| Formula | Space group | Case | Method | Atomic volume [Å³/atom] | experiment |
|---|---|---|---|---|---|
| MoSi2-type Au₂Al | - | -3% uniaxial deformation along [001] | EAM (force field) | 17.3 | - |
| Al₅BSb₆ | P3m1, no. 156 | - | DFT-PBEsol | 27.4 | - |
| rock-salt NaCl | Fm-3m | - | MACE-MPA-0 (machine-learned potential) | 23.3 | volume = 22.42 Å³/atom (295 K, diffraction) |
| Mg2HgZnO4 | P4mm | - | DFT-PBEsol | 11.3 | - |